crystal	space group	case	experiment	theory	remark	result
SiC3	P-4m2, no. 115	+1.5% biaxial strain in the (001) plane	-	PBEsol	without LO-TO splitting	maximum zone-center phonon frequency (no LO-TO splitting) 1036 cm⁻¹
AuBa2SbS4	Pmmm, no. 47	at 1.5 GPa	-	PBE	-	density of electronic states g(E) within roughly 0.2 eV on either side of the Fermi level 0.313 states/eV per atom
LaIn2BO6	R32	-	-	PBE	doubtful	directional harmonic mean hole mass ⟨1/m_h*⟩⁻¹ 1.446 m_e
WSnSe5	I4mm, no. 107	-	-	PBEsol	-	density of electronic states g(E) within roughly 0.2 eV on either side of the Fermi level 0.407 states/eV per atom
Ti2SnS6	P-3m1, no. 164	-	-	PBE+D3(BJ)	-	bulk modulus 41 GPa
Ca6PSbCl6	P4/mmm, no. 123	-	-	HSE06@PBE	-	calculated minimum direct energy gap 2.818 eV
SnGeO4	Cmmm, no. 65	-3% biaxial strain in the (010) plane	-	rigid-ion Morse (force field)	-	lowest Γ-point phonon frequency excluding acoustic modes (imaginary reported as negative) 172.2 cm⁻¹
Mn3Co3Si2	P-4m2	-	-	PET-OMat-S (machine-learned potential)	-	Hill-averaged shear modulus G_H 79.92 GPa; Hill Young's modulus E_H 198.1 GPa; elastic tensor component C11 194.5 GPa; elastic tensor component C12 127.8 GPa; elastic tensor component C13 78.94 GPa; elastic tensor component C33 188.9 GPa
scandium orthotantalate	P-4m2, no. 115	at 10 GPa	-	PBEsol	-	atomic volume 10.0 Å3/atom
Mo3WS3Se5	P3m1, no. 156	-	-	PBE+D3(BJ)	-	directional harmonic mean hole mass ⟨1/m_h*⟩⁻¹ 0.975 m_e
Sc3In2N5	R-3m	+1.5% biaxial strain in the (0001) plane	-	r²SCAN	-	atomic volume 12.1 Å3/atom
Si4GeSn3	Cm, no. 8	-	-	WC	doubtful: it includes the strain energy of another functional's geometry	ΔH_f 0.13 eV per atom
ReO3-type tungstic oxide	-	-1% biaxial strain in the (001) plane	unstrained WO3 (P21/c): volume = 13.22 Å³/atom (diffraction)	PBEsol	-	atomic volume 13.5 Å3/atom
LuLaTe6	Amm2	+2.4% uniaxial strain along [100]	-	PBE+D3(BJ)	-	density of electronic states g(E) within roughly 0.2 eV on either side of the Fermi level 0.259 states/eV per atom; strain energy 2.123 meV/atom; uniaxial normal stress (compression negative) 1.110 GPa
AlGaInP3	Cm, no. 8	+0.8% biaxial strain in the (100) plane	-	rev-vdW-DF2	-	directional harmonic mean hole mass ⟨1/m_h*⟩⁻¹ 0.234 m_e
Li5CrF8	R-3m	-	-	PBE+U	-	a 5.839 Å; length of lattice vector c 14.79 Å
AlGaIn2O6	P-6m2, no. 187	-	-	WC	-	electron band mass 0.24 m_e
InGa2Sb3	P3m1	-	-	PBE	-	a 4.494 Å; length of lattice vector c 11.04 Å; ρ 5.330 g/cm3; mean nearest-neighbour distance 2.719 Å
Cd2SeTe	P3m1, no. 156	-0.5% biaxial strain in the (11-20) plane	-	LDA	-	strain energy 0.405 meV/atom; avg. in-plane stress (+ = tension) -0.348 GPa
zirconium titanate	P-4m2, no. 115	at 2 GPa	ZrTiO4 (alloy, Pbcn) at ambient pressure: band gap = 3.65 eV (diffuse reflectance at room temperature)	PBE	-	calculated minimum direct energy gap 2.412 eV
w-boron nitride	-	+2.4% uniaxial strain along [1-100]	-	PBEsol	-	electron band mass 0.42 m_e
Cd7SeSTe5	Cm, no. 8	-	-	LDA	-	directional harmonic mean hole mass ⟨1/m_h*⟩⁻¹ 0.119 m_e
Ga2AlPtEu	Imm2, no. 44	-	-	MACE-MPA-0 (machine-learned potential)	without LO-TO splitting	maximum zone-center phonon frequency (no LO-TO splitting) 274 cm⁻¹
Cu3CoNi2P3	Amm2	-1.5% biaxial strain in the (010) plane	-	PBE	-	atomic volume 11.7 Å3/atom
PtHfSi2	Pmc2_1, no. 26	-1.2% biaxial strain in the (010) plane	-	r²SCAN	-	density of electronic states g(E) within roughly 0.2 eV on either side of the Fermi level 0.449 states/eV per atom; strain energy 2.734 meV/atom; avg. in-plane stress (+ = tension) -2.043 GPa
cubic cesium lead trichloride	Pm-3m, no. 221	-	shear modulus = 5.67 GPa (cubic perovskite, 323 K, Hill average of single-crystal constants, pulse ultrasonic elastic constants)	PBEsol	-	directional harmonic mean hole mass ⟨1/m_h*⟩⁻¹ 0.177 m_e; Hill-averaged shear modulus G_H 10.04 GPa; Hill Young's modulus E_H 26.57 GPa; elastic tensor component C11 59.19 GPa; elastic tensor component C12 8.03 GPa
Zn6SSe3Te2	P3m1	at 3 GPa	-	PBE	-	electron band mass 0.10 m_e
TiHfSe2Te2	-	freestanding sheet	-	HSEsol	-	calculated E_gap 0.00 eV
LiLaSn2O6	Pmm2	-	-	LDA	-	ΔH_f -2.47 eV per atom
Pd2GeSi	P21/m	+2.25% biaxial strain in the (010) plane, other dimensions held	-	SevenNet-l3i5 (machine-learned potential)	-	strain energy 13.00 meV/atom; avg. in-plane stress (+ = tension) 5.468 GPa
Pb2SnI6	P-3m1	+3% biaxial strain in the (0001) plane	-	LDA	-	lowest Γ-point phonon frequency excluding acoustic modes (imaginary reported as negative) 21.03 cm⁻¹
TaRuBa2O6	Fm-3m, no. 225	+3% uniaxial strain along [001]	-	WC	-	net magnetization 0.09 μB per atom